First-principles data

compound & space group & system & theory & remark & result & experiment \\
\hline
Ti₂Zn & I4/mmm & fixed Hf₂Zn cell & GGA-PBE & - & direction-averaged resistivity scaling figure of merit (ρ_0λ) 12.57 10⁻¹⁶ Ω m²; ab-plane ρ × λ 11.15 10⁻¹⁶ Ω m²; c-axis resistivity scaling figure of merit (ρ_0λ) 16.89 10⁻¹⁶ Ω m²; Poisson's ratio (Hill) 0.172; longitudinal wave velocity of the polycrystalline aggregate 4.433 km/s; transverse sound velocity v_t of the polycrystalline aggregate 2.790 km/s & - \\
TaNbN₂ & P4/mmm & - & DFT-LDA & without LO-TO splitting & top zone-centre optical mode 502 cm-1 & - \\
NiO & Fm-3m & - & GGA-PBE & doubtful; without LO-TO splitting & top zone-centre optical mode 333 cm-1 & highest zone-centre phonon 399 cm⁻¹ (at room temperature, by infrared reflectivity, on a single crystal) \\
CuZn₂O₃ & I4̄m2 & - & GGA-PBE & - & electronic density of states near the Fermi level (within about 0.2 eV) 0.672 states/eV per atom; maximum local spin moment 0.001 μB & - \\
Cd₄Zn₃S₇ & Imm2 & - & PET-OMAD-S+D3(BJ) (machine-learned potential) & - & cell volume per atom 21.6 Å3/atom & - \\
GeSi4 & Cm & +0.5% biaxial strain in the (100) plane & PBE0@PBE & - & calculated band gap 1.67 eV & Si0.8Ge0.2 (alloy, amorphous): optical gap 1.62 eV (film, hydrogenated (a-Si1-xGex:H), glow discharge) \\
Ge₂SiN₄ & Pm & +2% uniaxial deformation along [010] & DFT-LDA & - & calculated band gap 2.95 eV & - \\
SnSi2Ge3 & Imm2 & -2% uniaxial strain along [010] & GFN1-xTB (tight binding) & without LO-TO splitting & top zone-centre optical mode 361 cm-1 & - \\
w-AlN & - & at 9 GPa & MEAM (force field) & - & cell volume per atom 10.1 Å3/atom & AlN (P63mc) at ambient pressure: volume 10.43 Å³/atom (diffraction) \\
Mg₂CuO₃ & Immm & - & SevenNet-l3i5 (machine-learned potential) & - & lowest optical-branch frequency at the BZ center (negative for an imaginary mode) 159.9 cm-1 & - \\
CdGeCl₆ & - & 2D sheet & GGA-PBEsol & - & mean distance to the closest neighbouring atom 2.350 Å; thickness between the outermost atoms 2.731 Å; cell length a 6.326 Å; mean distance between the chlorine site and the 2 closest atoms 2.460 Å & - \\
NiIn₃ & P6₃/mmc & - & SevenNet-0 (machine-learned potential) & doubtful: it relaxed to a cell whose proportions differ from the given one's by over 8% & ΔE_f 0.04 eV atom⁻¹ & - \\
Li₄MoFe₃P₄ & Amm2 & - & SevenNet-l3i5 (machine-learned potential) & - & lowest optical-branch frequency at the BZ center (negative for an imaginary mode) 77.82 cm-1 & - \\
Sr₂Pd₄As₂SbP & P4mm & - & PET-MAD-S 1.6 (machine-learned potential) & - & cell volume per atom 20.3 Å3/atom & - \\
Zn3S2Se & P3m1 & at 6 GPa & GGA-PBEsol & - & cell volume per atom 18.9 Å3/atom & - \\
Cu₂ClI & P4mm & - & PBE+D3(BJ) & - & electron effective mass 0.25 m_0 & - \\
SnSi₄Ge₅ & I4̄ & +2% uniaxial deformation along [100] & HSE06@PBE & - & calculated lowest direct band-gap energy E_dir 1.666 eV & - \\
LuF₃ & P3̄m1 & strained +1.5% in shear between [11̄00] and [112̄0] & GGA-PBEsol & - & E_strain 0.571 meV atom⁻¹; shear stress σ_s 0.895 GPa & - \\
DyTaO4 & P2/c & -1% biaxial strain in the (010) plane & GGA-PBEsol & doubtful: the gap is so narrow that the bands may be crossed or inverted & calculated band gap 0.14 eV & - \\
MgCdPb₂O₄ & P4mm & at 2 GPa & r2SCAN+rVV10 & - & calculated band gap 1.17 eV & - \\
SrSnNb₂O₆ & P4/mmm & - & PW91 & doubtful: it includes the strain energy of another functional's geometry & ΔE_f -2.42 eV atom⁻¹ & - \\
Nd7Mn4InSi12 & P4/m & - & GGA-PBE & - & ΔE_f -0.52 eV atom⁻¹ & - \\
MgScSe₂I & I4̄m2 & - & GW (G₀W₀@PBE) & - & calculated band gap 3.17 eV & - \\
SiGe5N8 & Pm & +2.4% biaxial strain in the (001) plane & CHGNet 0.3.0 (machine-learned potential) & - & E_strain 9.283 meV atom⁻¹; half-trace of the in-plane stress tensor (compression negative) 4.997 GPa & - \\